Simulation summary

According to HSE06 hybrid DFT, PtRb₂I₄ (space group P4/mmm) has a calculated energy gap of 2.30 eV. At the HSE06+D3 level, GaCuI₄ (space group I4̄) shows a calculated direct band gap of 2.95 eV, a density of 5.25 g cm⁻³ and an energy above the convex hull of competing phases of -29 meV/atom. At the r2SCAN meta-GGA level, ULaS₂ (space group R3̄m) shows a Wulff-averaged surface energy of 0.72 J m-2, a largest {hkl} Wulff area fraction of 99 %, an equilibrium crystal shape (ECS) flatness of 1, an equilibrium crystal shape (ECS) elongation of 1.02, a Wulff shape sphericity Ψ of 0.81 and a formation energy E_f of 5 nm NPs of -1.913 eV atom⁻¹. According to r2SCAN+rVV10, thallium(I) metaborate (TlBO₂) (space group Cmc2₁) has a ΔEf of -1.92 eV atom⁻¹. At the r2SCAN+rVV10 level, the (311) surface of rock-salt ScC (space group Fm-3m) shows a vacuum work function of 2.89 eV. Measurements on FeS2 (Pnnm) find a volume of 13.61 Å³/atom (diffraction). According to r2SCAN+rVV10, marcasite iron disulphide has a volume per atom of 13.4 Å3/atom. According to r2SCAN+rVV10, cubic perovskite SrLiF₃ has a density of 4.60 g cm⁻³ and a cohesive energy of 5.07 eV atom⁻¹. Experiment gives Li2TeO4 (tetragonal, distorted inverse spinel, P4122) a density of 4.48 g/cm³ (measured density). At the r2SCAN meta-GGA level, lithium tellurate (Li₂TeO₄) (space group P1̄) shows a density of 4.51 g cm⁻³ and a cohesive energy of 4.07 eV atom⁻¹. According to BEEF-vdW against the same structure, CuAgO₂ (space group C2/m) (compare: structure) (remark: relaxed again to an a axis 8% longer than its try's) has an E − E_ref in BEEF-vdW (ref: lower-energy structure in the trial report) of -40 meV/atom. According to rev-vdW-DF2, zirconium nitride bromide (ZrNBr) (space group Pmmn) has a density of 4.74 g cm⁻³ and an energy above the convex hull of competing phases of 44 meV/atom. According to RPBE, Zn₄Cu₅Ni₂(001) surface (space group I4/mmm) (remark: relaxed again to a volume 8% larger than its try's) has an energy of hydrogen adsorption with the revised Perdew–Burke–Ernzerhof (RPBE) functional of 0.08 eV, a DFT-RPBE CH₃ adsorption energy of 1.01 eV and a ΔE(*H) − ΔE(*CH₃) (GGA-RPBE) of -0.93 eV. According to DFT (PBE), Pd₃Ti (AuCu3 prototype, titanium richness 0.5) has an avg. surface energy of 1.45 J m-2 and a surface stress (mean) of 1.07 N/m. According to r2SCAN meta-GGA, Be₃ZnTeO₇ (space group R3m) has a ΔEf of -2.03 eV atom⁻¹. According to r2SCAN meta-GGA, the Hᵢ defect in Cu₂ThSi₂ (space group I4/mmm) has a single-atom hydrogen binding energy in the host of -0.83 eV, a volume occupied by a single inserted H atom of 3.0 Å3 and a change in total magnetic moment of the cell on adding one H atom of 0.00 μB. At the DFT code (r2SCAN) level, Ge, doped with 10^20.05 cm⁻³ Ga and 10^20 cm⁻³ Sn, grown at 610 °C (remark: an upper limit) shows a log₁₀ of the concentration of compensating charges in cm⁻³ of 12. According to r2SCAN+rVV10, Ba2Ru3ZnP4 (space group P4/nmm) has a density of 6.57 g cm⁻³, an energy above the convex hull of competing phases of 172 meV/atom, a cohesive energy of 4.89 eV atom⁻¹ and a Fermi-level density of states of 0.29 per eV per atom. According to r2SCAN meta-GGA, K2Li3InS4 (space group Ibam) has a ΔEf of -1.37 eV atom⁻¹. At the DFT (PBEsol) level, solute Sb in host Ag (T = 240 °C, −0.8 GPa applied) (remark: positive pressure is hydrostatic tension) shows a binding energy between a solute atom and a vacancy of 0.227 eV, a barrier for the solute jump into a neighboring vacancy of 0.518 eV and an Ω_rel of the solute of 6.74 Å3. At the DFT (PBE) level, NbHgS₂ (space group P6̄m2) shows a ΔEf of -0.81 eV atom⁻¹. According to r2SCAN meta-GGA, Al₆Th₂Tb (space group P6/mmm) (remark: 4f moments left out) has a magnetization M of 0.00 μB per atom. At the r2SCAN+rVV10 level, CuYOSe(001) surface (space group P4/nmm) shows a surface energy of 0.96 J m-2. According to r2SCAN+rVV10, VNbCs₂O₆ (space group P2₁/m) has a calculated direct band gap of 3.75 eV. At the r2SCAN meta-GGA level, lutetium orthotantalate (LuTaO₄) (space group I4₁/a) (remark: without LO-TO splitting) shows a highest-frequency Γ mode without LO–TO splitting of 816 cm^-1. At the r2SCAN+rVV10 level, KH₄F₅ (space group Cmcm) shows a ΔEf of -2.00 eV atom⁻¹. At the r2SCAN meta-GGA level, double perovskite TaScBa₂O₆ (space group Fm3̄m) shows a density of 7.09 g cm⁻³, an energy above the convex hull of competing phases of -103 meV/atom and a cohesive energy of 6.81 eV atom⁻¹. According to r2SCAN meta-GGA, Y3ThP4 (space group C2/m) has a magnetization M of 0.00 μB per atom. At the HSE06 hybrid DFT level, BaSnOI2 (space group C2/m) shows a calculated direct band gap of 2.93 eV. According to r2SCAN+rVV10, Na₂KBN₂(100) surface (space group I4/mmm) has a surface energy of 0.68 J m-2. At the r2SCAN meta-GGA level, Tb2Cu7Ga3 (space group P2/m) shows a ΔEf of -0.38 eV atom⁻¹. According to HSE06 hybrid DFT, NbCuCs₂Te₄ (space group C2) has a calculated energy gap of 1.56 eV. According to r2SCAN meta-GGA, PaTe (space group R3̄m) has a volume per atom of 30.1 Å3/atom. According to VASP (PBE, rigid bands), H|Si5|Br at +0.5% strain with 20×10¹² electrons per cm² has a Stark shift of the band gap of -125 meV and a capacitance-equivalent thickness (CET) of 1.80 nm.